{"formula": "fcc Au", "case": "-3% biaxial strain in the (111) plane", "xc": "DFT (LDA)", "calculated bandgap energy [eV]": 0.00, "experiment": "unstrained Au (Fm-3m): band gap 0 eV (a metal, no gap)"}
{"formula": "Cd2SSe", "sg": "R3m", "case": "+3% biaxial strain in the (0001) plane, other dimensions held", "xc": "MS1", "calculated smallest valence-to-conduction band gap at the same k-point [eV]": 1.018}
{"formula": "tetragonal K2TeCl4", "sg": "#139", "xc": "AFQMC", "E_coh [eV/atom]": 2.874}
{"formula": "triclinic Ta10NiIr", "sg": "#2", "xc": "optB86b-vdW", "remark": "doubtful: it includes the strain energy of another functional's geometry", "E_f [eV/atom]": -0.16}
{"formula": "hexagonal NbAl3", "sg": "#194", "xc": "DFT-HSE06", "E_f [eV/atom]": -0.28, "experiment": "NbAl3 (I4/mmm): formation enthalpy -28.4 kcal/mol (298 K)"}
{"formula": "Pd5CdP", "sg": "P4/mmm", "case": "on the lattice of Pd5GaP", "xc": "DFT (LDA)", "calculated bandgap energy [eV]": 0.00}
{"formula": "Sn3Si4C3", "sg": "Cm", "xc": "DFT (LDA)", "cell volume per atom [A^3/atom]": 15.8}
{"formula": "tetragonal Ag2CuAl", "sg": "#123", "xc": "EAM (force field)", "remark": "doubtful: it relaxed to a cell whose proportions differ from the given one's by over 8%", "cell volume per atom [A^3/atom]": 15.8}
{"formula": "tetragonal Ba3Ti2O6", "sg": "#139", "xc": "DFT-PBEsol", "compression modulus [GPa]": 109}
{"formula": "tetragonal LaZr2Ir2", "sg": "#139", "xc": "PET-MAD-S 1.6 (machine-learned potential)", "elastic modulus C44 [GPa]": 4.36, "Poisson's ratio (Voigt–Reuss–Hill average)": 0.422, "longitudinal sound velocity vl (polycrystalline) [km s⁻¹]": 3.687, "polycrystalline shear wave velocity [km s⁻¹]": 1.357, "Debye temperature ΘD from the average sound velocity [K]": 161.8}
{"formula": "cubic MgZnK2F6", "sg": "#225", "xc": "vdW-DF3-opt1", "remark": "doubtful", "harmonic mean of the directional hole effective masses [m_e]": 4.692}
{"formula": "monoclinic SrTe2", "sg": "#15", "xc": "DFT-HSE06", "calculated bandgap energy [eV]": 0.79}
{"formula": "tetragonal BePbN2", "sg": "#122", "xc": "DFT-PBEsol", "elastic modulus C33 [GPa]": 207.2, "elastic modulus C44 [GPa]": 109.6, "Poisson's ratio (Voigt–Reuss–Hill average)": 0.262, "longitudinal sound velocity vl (polycrystalline) [km s⁻¹]": 5.407, "polycrystalline shear wave velocity [km s⁻¹]": 3.069, "Debye temperature ΘD from the average sound velocity [K]": 446.5}
{"formula": "trigonal CoIr2Si6", "sg": "#164", "xc": "DFT-PBEsol", "bulk resistivity at room temperature [μΩ-cm]": 22.9}
{"formula": "cubic ReO3", "sg": "Pm-3m", "case": "+0.5% uniaxial strain along [111]", "xc": "LDA (VWN)", "DOS near EF (about ±0.2 eV) [states/eV per atom]": 0.219, "average Fermi velocity [10⁵ m/s]": 8.715}
{"formula": "orthorhombic Sc2ZrS4", "sg": "#65", "xc": "DFT-r2SCAN", "λe-ph": 0.613, "mean free path of electrons at 300 K [nm]": 3.478}
{"formula": "trigonal MgCd7SSe7", "sg": "#156", "xc": "PET-OMAD-S (machine-learned potential)", "cell volume per atom [A^3/atom]": 27.5}
{"formula": "BaSrMgP2", "sg": "Cmc21", "xc": "DFT-HSE06", "E_f [eV/atom]": -1.17}
{"formula": "HfIrRhNi", "sg": "Pmmm", "xc": "PBEsol+SOC", "DOS near EF (about ±0.2 eV) [states/eV per atom]": 0.895}
{"formula": "orthorhombic Zr2Ta2CoIrSi4", "sg": "#21", "xc": "DFT (LDA)", "remark": "doubtful: it includes the strain energy of another functional's geometry", "E_f [eV/atom]": -0.51}
{"formula": "orthorhombic ScHf4Ti", "sg": "#38", "case": "+2.4% biaxial strain in the (100) plane", "xc": "DFT-PBEsol", "lowest zone-center optical phonon frequency (negative if imaginary) [cm-1]": 89.11}
{"formula": "monoclinic FrCs2K3Br6", "sg": "#12", "xc": "DFT-PBEsol", "harmonic mean of the directional hole effective masses [m_e]": 1.376, "polycrystalline shear modulus in the Voigt-Reuss-Hill approximation [GPa]": 6.54, "Hill-averaged Young's modulus [GPa]": 16.89, "highest Gamma-point phonon wavenumber of the calculated cell [cm-1]": 115.7, "ΔE_mix vs. R-3m FrKBr2 and R-3m CsKBr2 [meV atom⁻¹]": 0.360, "Poisson's ratio (Voigt–Reuss–Hill average)": 0.292}
{"formula": "tetragonal Rb2WOCl5", "sg": "#107", "case": "+1.5% uniaxial strain along [001]", "xc": "BLYP", "DOS near EF (about ±0.2 eV) [states/eV per atom]": 0.439}
{"formula": "trigonal SrMg5P4", "sg": "#164", "xc": "SG4", "E_f [eV/atom]": -0.76}